{"formula": "Al5P4As", "sg": "I-4", "case": "-2% biaxial strain in the (001) plane", "xc": "HSE06@PBE", "theoretical bandgap energy [eV]": 2.07}
{"formula": "rocksalt thallium chloride", "xc": "DFT-PBE", "remark": "without LO-TO splitting", "highest Γ-point phonon frequency [cm⁻¹]": 64, "lab value": "TlCl (Pm-3m): zone-centre TO phonon = 60.4 cm⁻¹ (low temperature)"}
{"formula": "RuPb2TaO6", "sg": "Fm-3m", "case": "-3% biaxial strain in the (111) plane", "xc": "DFT-PBEsol", "net magnetic moment μ [μB/atom]": 0.10}
{"formula": "Al2 Bi1 O6 Sc1", "sg": "R3", "case": "uniaxial strain ε = +1.6% along [0001]", "xc": "PBE0", "remark": "doubtful: the step to a band edge, which was taken from another method's bands, may not hold here", "theoretical bandgap energy [eV]": 5.04}
{"formula": "tin dioxide (SnO₂)", "sg": "P6₂22", "xc": "HSE06@PBE", "theoretical bandgap energy [eV]": 3.45, "lab value": "SnO2 (rutile, P42/mnm): band gap = 3.5 eV"}
{"formula": "Co1 Fe2 Ni2 Pt3", "sg": "Pmmm", "xc": "PW91", "net magnetic moment μ [μB/atom]": 1.28}
{"formula": "Cl3 Cs1 Cu2", "sg": "Cmcm", "case": "-0.8% (001) biaxial strain", "xc": "DFT (r2SCAN)", "remark": "doubtful", "hole conductivity effective mass (directional harmonic mean) [m0]": 4.085}
{"formula": "Ca1 O6 Pb2 W1", "sg": "Fm-3m", "xc": "DFT-PBEsol", "lowest zone-centre optic mode frequency (negative when imaginary) [cm⁻¹]": -197.9, "average high-frequency dielectric constant": 6.835, "orientationally averaged refractive index in the long-wavelength limit": 2.614, "ne − no": 0.000}
{"formula": "Al2 As1 P1", "sg": "R3m", "xc": "DFT-PBE", "average volume per atom [Å3/atom]": 22.4}
{"formula": "Ge1 S2 Te2 W1", "sg": "P3m1", "xc": "DFT (LDA)", "electronic DOS in a window of about ±0.2 eV centered on the Fermi energy [states/eV per atom]": 0.587}
{"formula": "Mo1 S4 Ta1", "case": "atomically thin sheet, -0.8% in-plane biaxial strain", "xc": "DFT-PBEsol", "work function φ [eV]": 5.99}
{"formula": "Ge2 O8 Si1 Sn1", "sg": "Cmmm", "xc": "WC", "remark": "doubtful: it includes the strain energy of another functional's geometry", "formation energy [eV/atom]": -1.93}
{"formula": "As2 Cl2 Nb1 Ti1", "sg": "P2/m", "xc": "SevenNet-l3i5 (machine-learned potential)", "GH [GPa]": 11.77, "Young's modulus E in the Hill approximation [GPa]": 29.13, "highest Γ-point phonon frequency of the simulation cell [cm⁻¹]": 292.8, "Poisson's ratio (Voigt–Reuss–Hill average)": 0.237, "polycrystalline longitudinal sound velocity [km s⁻¹]": 2.666, "transverse elastic wave velocity in the polycrystal [km s⁻¹]": 1.565}
{"formula": "lanthanum silver oxysulfide (LaAgOS)", "sg": "P3m1", "case": "shear strain of +2.25% between the [1-100] and [0001] directions", "xc": "PET-OMat-S (machine-learned potential)", "E_strained − E_unstrained [meV per atom]": 0.289, "shear component of the stress tensor [GPa]": 0.191}
{"formula": "La1 Ni2 Se6 Y1", "sg": "P4/mmm", "xc": "PET-MAD-S 1.6 (machine-learned potential)", "elastic modulus C11 [GPa]": -183.2, "elastic modulus C12 [GPa]": 384.6, "elastic modulus C13 [GPa]": 63.13, "elastic modulus C33 [GPa]": 109.2, "elastic modulus C44 [GPa]": -107.9}
{"formula": "Bi2 Pt3 Zn3", "sg": "Pmm2", "xc": "DFT (r2SCAN)", "remark": "doubtful: it includes the strain energy of another functional's geometry", "formation energy [eV/atom]": -0.08}
{"formula": "rhombohedral BiAlO₃", "case": "shear strain of +3.6% between the [0001] and [1-100] directions", "xc": "HSE06@PBE", "theoretical minimum direct energy gap [eV]": 3.996}
{"formula": "L10 MnPd", "sg": "P4/mmm", "xc": "LAK", "highest spin magnetic moment among all atomic sites [μB]": 4.116, "lab value": "MnPd (CuAuI type, P4/mmm): ordered moment = 4.4 μB (for Mn, 298 K, neutron diffraction)"}
{"formula": "S8 Sn3 Zr1", "sg": "R-3m", "case": "uniaxial strain ε = -3% along [0001]", "xc": "DFT-PBEsol", "theoretical minimum direct energy gap [eV]": 0.577}
{"formula": "S1 Se1 Zn2", "sg": "P3m1", "case": "at 3 GPa", "xc": "DFT-PBE", "relative volume variation [%]": -4.283}
{"formula": "Hf1 N5 Ti2 Zr2", "sg": "R-3m", "case": "-0.8% (0001) biaxial strain", "xc": "SevenNet-l3i5 (machine-learned potential)", "E_strained − E_unstrained [meV per atom]": 1.751, "average in-plane normal stress (+ tensile, − compressive) [GPa]": -3.155}
{"formula": "In3Al2As3Bi2", "sg": "R3m", "xc": "DFT-PBE", "ρ [g/cm³]": 5.583, "average nearest-neighbour interatomic distance [Å]": 2.657, "cell length a [Å]": 4.431, "lattice parameter c [Å]": 54.65, "average distance from the Bi site to its 4 nearest neighbors [Å]": 2.815}
{"formula": "ScInAl2N4", "sg": "Pm", "case": "+1.5% biaxial strain in the (100) plane, other dimensions held", "xc": "DFT-PBEsol", "theoretical bandgap energy [eV]": 1.99}
{"formula": "orthorhombic Ba2SiO4", "sg": "Pnma", "case": "+1.5% biaxial strain in the (010) plane", "xc": "DFT-PBEsol", "cell length a [Å]": 7.569, "b-axis lattice constant [Å]": 5.690, "lattice parameter c [Å]": 10.35, "ρ [g/cm³]": 5.466, "average nearest-neighbour interatomic distance [Å]": 1.935, "distance from barium to the furthest atom in its first coordination sphere [Å]": 2.896, "lab value": "Ba2SiO4 (Pnma): a = 7.507, b = 5.811, c = 10.22 Å (powder XRD, on the paper's own axes); unstrained Ba2SiO4 (Pnma): density = 5.4 g/cm³"}